First-principles data

## Mg15NiO16 (P4/mmm)
r²SCAN+U results
maximum local magnetic moment: 1.66 μB
energetic preference for ferromagnetism over the lowest-lying alternative ordering: -94 meV per magnetic atom

## L10 CoPt (P4/mmm)
r2SCAN results
maximum local magnetic moment: 2.21 μB
magnetic polarization J: 1.07 T
unsigned degree of spin polarisation at E_F: 58 %
energetic preference for ferromagnetism over the lowest-lying alternative ordering: 25 meV per magnetic atom
experiment: ordered moment = 1.7 μB (for Co, on a powder), net moment = 1.2 μB/atom

## Ni₂MnS₃ (P6₃/mmc, hexagonal)
r2SCAN results
maximum local magnetic moment: 4.15 μB
magnetic polarization J: 0.00 T
energetic preference for ferromagnetism over the lowest-lying alternative ordering: -82 meV per magnetic atom

## Mn₄GeSi₃ (Pm, monoclinic)
r2SCAN results
maximum local magnetic moment: 2.93 μB
magnetic polarization J: 0.00 T
unsigned degree of spin polarisation at E_F: 0.00 %
energetic preference for ferromagnetism over the lowest-lying alternative ordering: -43 meV per magnetic atom

## CuPtGe2O7 (C2/m)
r²SCAN+U results
maximum local magnetic moment: 0.61 μB
magnetic polarization J: 0.00 T
energetic preference for ferromagnetism over the lowest-lying alternative ordering: -45.4 meV per magnetic atom

## Ca2CrVO6 (P21/c)
r²SCAN+U results
maximum local magnetic moment: 2.28 μB
magnetic polarization J: 0.00 T
energetic preference for ferromagnetism over the lowest-lying alternative ordering: -34.4 meV per magnetic atom

## La4Bi2O3 (P42/nnm)
r²SCAN+rVV10 results
remark: the magnetic order is undecided
maximum local magnetic moment: 0.05 μB
magnetic polarization J: 0.04 T
unsigned degree of spin polarisation at E_F: 2 %

## Ba2CuO3 (Cmcm)
r²SCAN+U results
maximum local magnetic moment: 0.51 μB
magnetic polarization J: 0.00 T
energetic preference for ferromagnetism over the lowest-lying alternative ordering: -151 meV per magnetic atom

## PdIr₃O₈ (Cmmm, orthorhombic)
r2SCAN results
maximum local magnetic moment: 0.25 μB
magnetic polarization J: 0.00 T
unsigned degree of spin polarisation at E_F: 0.00 %
energetic preference for ferromagnetism over the lowest-lying alternative ordering: -7 meV per magnetic atom

## Fe₃GaAl (R-3m, rhombohedral)
r2SCAN results
maximum local magnetic moment: 2.38 μB
magnetic polarization J: 1.10 T
unsigned degree of spin polarisation at E_F: 22 %
energetic preference for ferromagnetism over the lowest-lying alternative ordering: 8 meV per magnetic atom

## Y₃Rh (Pnma, orthorhombic)
r2SCAN results
maximum local magnetic moment: 0.05 μB
magnetic polarization J: 0.06 T
unsigned degree of spin polarisation at E_F: 5 %
energetic preference for ferromagnetism over the lowest-lying alternative ordering: 7.6 meV per magnetic atom

## HfTiTa₃Nb₃ (R-3m, rhombohedral)
r2SCAN results
remark: the magnetic order is undecided
maximum local magnetic moment: 0.49 μB
magnetic polarization J: 0.06 T
unsigned degree of spin polarisation at E_F: 6 %
energetic preference for ferromagnetism over the lowest-lying alternative ordering: 5 meV per magnetic atom

## TcBe₃ (Pm-3m, cubic)
r2SCAN results
maximum local magnetic moment: 0.36 μB
magnetic polarization J: 0.13 T
unsigned degree of spin polarisation at E_F: 51 %
energetic preference for ferromagnetism over the lowest-lying alternative ordering: 7 meV per magnetic atom

## Cs₂TlCuVTe₄ (Pna2₁, orthorhombic)
r2SCAN results
remark: the magnetic order is undecided
maximum local magnetic moment: 1.26 μB
magnetic polarization J: 0.03 T
energetic preference for ferromagnetism over the lowest-lying alternative ordering: 0.0 meV per magnetic atom

## K2NiF4-type Ba₂RuO₄ (I4/mmm, tetragonal)
r2SCAN results
remark: the magnetic order is undecided
maximum local magnetic moment: 1.14 μB
magnetic polarization J: 0.22 T
unsigned degree of spin polarisation at E_F: 92 %
energetic preference for ferromagnetism over the lowest-lying alternative ordering: 2 meV per magnetic atom

## V₂Fe₄GeSi (P4/mmm, tetragonal)
r2SCAN results
maximum local magnetic moment: 1.64 μB
magnetic polarization J: 0.00 T
unsigned degree of spin polarisation at E_F: 0.00 %

## Gd8Sc8W7TeO48 (P1)
r2SCAN results
remark: the magnetic order is undecided
maximum local magnetic moment: 6.88 μB
magnetic polarization J: 0.00 T
energetic preference for ferromagnetism over the lowest-lying alternative ordering: 0.0 meV per magnetic atom

## Fe7Si3 (R-3m)
r2SCAN results
maximum local magnetic moment: 2.75 μB
magnetic polarization J: 0.00 T
unsigned degree of spin polarisation at E_F: 0.00 %
energetic preference for ferromagnetism over the lowest-lying alternative ordering: -10 meV per magnetic atom
experiment: Fe0.7Si0.3 (alloy, amorphous): saturation magnetisation = 1.22 T

## Ti₅Fe₇Sb₄ (P-43m, cubic)
r2SCAN results
maximum local magnetic moment: 2.00 μB
magnetic polarization J: 0.15 T
unsigned degree of spin polarisation at E_F: 11 %

## Nd7Mo7O30 (R-3)
r²SCAN+U results
remark: 4f moments left out; the magnetic order is undecided
maximum local magnetic moment: 1.67 μB
magnetic polarization J: 0.06 T
energetic preference for ferromagnetism over the lowest-lying alternative ordering: 0.0 meV per magnetic atom

## NiVO₃ (P-1, triclinic)
r²SCAN+U results
maximum local magnetic moment: 1.65 μB
magnetic polarization J: 0.00 T
energetic preference for ferromagnetism over the lowest-lying alternative ordering: -31 meV per magnetic atom

## TiVO₂ (Pbcm, orthorhombic)
r²SCAN+U results
maximum local magnetic moment: 2.14 μB
magnetic polarization J: 0.00 T
energetic preference for ferromagnetism over the lowest-lying alternative ordering: -172 meV per magnetic atom

## Ba₃HgCo₂O₆ (C2, monoclinic)
r²SCAN+U results
maximum local magnetic moment: 2.37 μB
magnetic polarization J: 0.00 T
energetic preference for ferromagnetism over the lowest-lying alternative ordering: -50.7 meV per magnetic atom

## FeOF (P-6m2)
r²SCAN+U results
maximum local magnetic moment: 3.84 μB
magnetic polarization J: 0.00 T
energetic preference for ferromagnetism over the lowest-lying alternative ordering: -269 meV per magnetic atom
experiment: FeOF (P42/mnm): ordered moment = 4.8 μB (for Fe, 4.2 K)